DFT results

tetragonal Al3GaN4 (space group P-4m2) ((110) plane strained biaxially by -3.6%) was studied in HSE06@PBE, where its calculated energy band gap equals 4.32 eV. In experiments on Al0.75Ga0.25N (alloy, wurtzite, P63mc), the band gap is 5.25 eV (film, 300 K, deep-UV photoluminescence).
Within r²SCAN+D3(BJ), trigonal GaInPSb (space group P3m1) ((0001)-plane biaxial strain: +1%, cell clamped out of plane) is found to have an energy difference ΔE with respect to the unstrained lattice of 2.448 meV per atom and an average in-plane stress (σxx + σyy)/2 (tensile > 0) of 1.506 GPa.
Within GGA-PBEsol, SrCaRu2O6 (space group I-42m) (-3% uniaxial strain along [110]) is found to have a density of states N(E) averaged over approximately EF ± 0.2 eV of 0.580 states/eV per atom, a spin polarisation near the Fermi level of -18.34 %, a highest spin magnetic moment among all atomic sites of 0.782 Bohr magnetons, an energy difference ΔE with respect to the unstrained lattice of 8.779 meV per atom and an axial stress under uniaxial loading (tensile positive) of -8.205 GPa.
orthorhombic C3Hf3NZr (space group Pmmm) was studied in revPBE (remark: doubtful: it includes the strain energy of another functional's geometry), where its formation energy per atom equals -1.17 eV per atom.
trigonal Cd2F6Sr (space group P-3m1) was studied in SevenNet-l3i5 (machine-learned potential), where its elastic modulus C44 equals 35.82 GPa, its Poisson's ratio νH in the Hill approximation equals 0.359, its speed of sound (longitudinal, polycrystalline) equals 4.754 km s⁻¹, its vt (polycrystal) equals 2.230 km s⁻¹ and its Debye temperature (elastic) equals 304.6 K.
Within WC, trigonal CTaZr (space group P3m1) (using the TaVC cell parameters) is found to have a density of states N(E) averaged over approximately EF ± 0.2 eV of 0.611 states/eV per atom and a mean Fermi speed of 3.992 10⁵ m/s.
Within LDA (VWN), AgCu2Sn (space group R-3m) is found to have a density of states N(E) averaged over approximately EF ± 0.2 eV of 0.237 states/eV per atom.
ScPb2TaO6 (space group Pmm2) was studied in MACE-MPA-0+D3(BJ) (machine-learned potential), where its atomic volume equals 13.9 Å³ per atom.
Within HSE06, Sr2AlSbO6 (space group Fm-3m) is found to have a calculated energy band gap of 3.51 eV.
monoclinic AgCd2GaO4 (space group P2/m) was studied in MACE-MPA-0 (machine-learned potential), where its lowest Γ-point phonon frequency excluding acoustic modes (imaginary reported as negative) equals -53.50 cm⁻¹.
rhombohedral GaO3Sc (space group R-3) (using the InGaO3 cell parameters) was studied in GGA-PBE, where its average nearest-neighbor distance equals 2.023 Å and its average distance from the Sc site to its 6 nearest neighbors equals 2.169 Å.
orthorhombic Si2TaZr (space group Pmm2) was studied in revPBE, where its density of states N(E) averaged over approximately EF ± 0.2 eV equals 0.524 states/eV per atom and its mean Fermi speed equals 5.671 10⁵ m/s.
Within SevenNet-0 (machine-learned potential), hexagonal BaS3Zr (space group P6_3/mmc) is found to have a formation energy per atom of -1.77 eV per atom.
layered perovskite KLaO4Ti ((001) plane strained biaxially by -0.8%) was studied in r²SCAN, where its hole effective mass (harmonic mean over directions) equals 4.418 m_0, its energy difference ΔE with respect to the unstrained lattice equals 1.094 meV per atom and its average in-plane stress (σxx + σyy)/2 (tensile > 0) equals -1.404 GPa.
Within GGA-PBE, tetragonal HfO4V (space group P-4m2) (remark: doubtful: it includes the strain energy of another functional's geometry) is found to have a formation energy per atom of -2.78 eV per atom.
orthorhombic GeNiPdSi (space group Pmn2_1) was studied in PET-OMat-S (machine-learned potential) (remark: without LO-TO splitting), where its highest optical phonon frequency at Γ equals 399 cm⁻¹.
tetragonal BiCuOTe (space group P4/nmm) ((001)-plane biaxial strain: +1%, cell clamped out of plane) was studied in MS2, where its calculated energy band gap equals 0.00 eV. Experiment gives unstrained BiCuOTe (P4/nmm) a band gap of 0.4 eV (approximate value).
tetragonal Ge5Si4Sn (space group I-4m2) was studied in GGA-PBE, where its elastic modulus C33 equals 116.8 GPa, its elastic modulus C44 equals 57.80 GPa, its Poisson's ratio νH in the Hill approximation equals 0.206, its Vickers hardness (empirical model) equals 7.368 GPa, its speed of sound (longitudinal, polycrystalline) equals 5.589 km s⁻¹ and its vt (polycrystal) equals 3.400 km s⁻¹.
Within GGA-PBEsol, orthorhombic Co3NiSi2 (space group Amm2) (using the Co3NiAl2 cell parameters) is found to have a calculated energy band gap of 0.00 eV.
hexagonal Ga2SSe (space group P-6m2) ((0001) plane strained biaxially by -3.6%) was studied in rev-vdW-DF2 (remark: doubtful: two programs disagree under rev-vdW-DF2), where its electron effective mass equals 0.41 m_0.
Within PET-OMat-S (machine-learned potential), rocksalt CTi (remark: without LO-TO splitting) is found to have a highest optical phonon frequency at Γ of 467 cm⁻¹.
Within GGA-PBEsol, orthorhombic O6Pb2TiZr (space group Pmm2) is found to have a calculated smallest valence-to-conduction band gap at the same k-point of 2.284 eV.
trigonal HfO6Zr2 (space group P-3m1) was studied in GGA-PBE, where its unit-cell parameter a equals 3.606 Å, its unit-cell edge length c equals 8.834 Å, its mass density equals 7.627 g/cm3 and its average nearest-neighbor distance equals 2.206 Å.
Within GGA-PBEsol, tetragonal HfNbO4 (space group P-4m2) (+1.5% [100] uniaxial strain) is found to have an atomic volume of 10.6 Å³ per atom.
Within r²SCAN, CsCl-type IRb (space group Pm-3m) ((001) plane strained biaxially by -2%) is found to have an energy difference ΔE with respect to the unstrained lattice of 4.286 meV per atom and an average in-plane stress (σxx + σyy)/2 (tensile > 0) of -0.726 GPa.
MnP-type FeP was studied in LDA (remark: not the ground state), where its density of states N(E) averaged over approximately EF ± 0.2 eV equals 0.495 states/eV per atom, its spin polarisation near the Fermi level equals -44.76 % and its highest spin magnetic moment among all atomic sites equals 0.406 Bohr magnetons. In experiments on it, the ordered moment is 0.41 μB (MnP type, for Fe, double helix).
Within LDA, rhombohedral O8Si3Sn (space group R3m) (at a pressure of 2.5 GPa) is found to have a calculated energy band gap of 3.28 eV.
Within PET-OMat-S (machine-learned potential), rhombohedral O6Sc3Y (space group R3) ((11-20)-plane biaxial strain: +4.5%, cell clamped out of plane) is found to have an energy difference ΔE with respect to the unstrained lattice of 50.13 meV per atom and an average in-plane stress (σxx + σyy)/2 (tensile > 0) of 12.77 GPa.
Within GGA-PBE, M'-LuTaO4 (space group P2/c) (+3% biaxial strain in the (001) plane, other dimensions held) is found to have a hole effective mass (harmonic mean over directions) of 2.698 m_0.
rhombohedral AlAs4Ga6P3 (space group R3m) (+3% [11-20] uniaxial strain) was studied in r²SCAN, where its calculated energy band gap equals 1.06 eV.
Within LDA, orthorhombic Cl2CoF2Fe (space group Cmmm) is found to have a formation energy per atom of -1.28 eV per atom.
Within r²SCAN, monoclinic Al4Mg3 (space group C2/m) ((001) plane strained biaxially by +1%) is found to have a total density of states (TDOS) at EF of 0.359 states/eV per atom.